Pb4C3Ge in P-4m2; r2SCAN meta-GGA; lattice constant a: 3.877 Å; cell parameter along the c axis: 11.62 Å; crystallographic density D$_{x}$: 8.917 g/cm^3; average nearest-neighbor distance ⟨d$_{NN}$⟩: 2.380 Å; shortest Ge–X distance (X in the first shell): 2.710 Å; longest Ge–X distance (X = first-shell neighbor): 2.710 Å
ordered PbSi$_{0.5}$Ge$_{1.5}$ in #156; PET-MAD-S 1.6 (machine-learned potential); elastic stiffness coefficient c$_{44}$: 22.43 GPa
Ta in Fm-3m; DFT (PBE); V/N: 18.8 A^3/atom [measured: Ta (P-421m): volume = 18.34 Å³/atom (diffraction)]
C15 ScAl$_{2}$ in #227, at 10 GPa; DFT (PBE); V/N: 16.5 A^3/atom